Calculated properties

Compound  Symmetry  System  Functional  Remark  V/N [Å3/atom]  measured
Ta2V3C5  P-6m2  -  SevenNet-l3i5 (machine-learned potential)  -  10.1  -
MoHfCN  R3m  -  SevenNet-l3i5 (machine-learned potential)  -  11.2  -
Zr2HfO6  I4/mmm  at 3 GPa  PET-OMat-S (machine-learned potential)  -  10.9  -
CoRh  C2/m  -  MACE-MPA-0 (machine-learned potential)  -  12.9  -
In₂S  Pn3̄m  -  PET-OMAD-S (machine-learned potential)  -  36.7  -
ScInZn₂Al₂O₈  Pm  under 3 GPa  PET-OMat-S (machine-learned potential)  -  11.2  -
GeSi4C4Sn  Imm2  -  MACE-MPA-0 (machine-learned potential)  -  13.1  -
Hg₆S₅Te  P3m1  -  PBE  -  28.6  -
A15 Nb3Al  Pm-3n  -1% biaxial strain in the (001) plane  CHGNet 0.3.0 (machine-learned potential)  -  17.5  -
ordered CdS₀.₈Se₀.₂  Cm  +1% equibiaxial strain in (010)  Stillinger-Weber (force field)  -  25.8  -
Fe2P-type Ni₂P  -  -  PBEsol  -  10.8  volume = 11.17 Å³/atom (diffraction)
WNb  Pm3̄m  under 8 GPa  PET-MAD-S 1.6 (machine-learned potential)  -  16.2  -
Ag3Sb  Pmm2  +2% uniaxial strain along [001]  r2SCAN  -  19.8  unstrained Ag3Sb (Pmm2): volume = 18.93 Å³/atom (diffraction)
CdS  P63/mmc  -  r²SCAN+D3(BJ)  -  20.3  CdS (F-43m): volume = 24.81 Å³/atom (diffraction)
HgInGaSe4  Aem2  at 0.5 GPa  PBEsol  -  26.1  -
TaSSe  P-6m2  -  PBE+D3(BJ)  -  20.1  -
Al₇Te₁₀  R32  -  PBE  -  34.0  -
Mg2GeSiN4  P21  -1% biaxial strain in the (010) plane  PET-OMAD-S (machine-learned potential)  -  11.1  -
SnSi₂O₆  C222  under 3 GPa  PBEsol  -  15.7  -
KTi₂TaO₆  P4mm  -  PET-OMat-S (machine-learned potential)  not the ground state  14.3  -
ordered Ti₀.₅Zr₀.₅S₂  R3̄m  under 10 GPa  r2SCAN  -  16.6  -
SnGe₂N₄  P2₁/m  -1% equibiaxial strain in (100)  MACE-MPA-0 (machine-learned potential)  -  13.9  -
η-AuSn₄  Ccce  +1% equibiaxial strain in (001)  revTPSS  -  25.0  unstrained AuSn4 (Aea2): volume = 24.84 Å³/atom (diffraction)
Ti₂MoWCN  Imm2  -  rSCAN  -  12.5  -
CsPbI3  P4/mbm  -  PET-MAD-S 1.6+D3(BJ) (machine-learned potential)  -  48.0  CsPbI3 (Pnma): volume = 44.39 Å³/atom (293 K, diffraction)
ordered Hf₀.₈Ti₀.₂C  Immm  -0.8% equibiaxial strain in (100)  r2SCAN  -  11.9  -
Li₄PCl  R3̄m  -4.5% equibiaxial strain in (0001)  PET-OMat-S (machine-learned potential)  -  16.9  -
wurtzite AlP  P6₃mc  -  PET-OMat-S (machine-learned potential)  -  20.9  -
InGa₂P₃  I4̄m2  -  PET-OMat-S (machine-learned potential)  -  22.6  -
CoCu  Cmmm  under 20 GPa  MEAM (force field)  doubtful: it relaxed to a cell whose proportions differ from the given one's by over 8%  10.8  -
Ti₂VWSi₈  C222  -3% equibiaxial strain in (001)  r2SCAN  -  12.8  -
B2 TiZn  -  -1.6% equibiaxial strain in (001)  PBE  -  15.4  -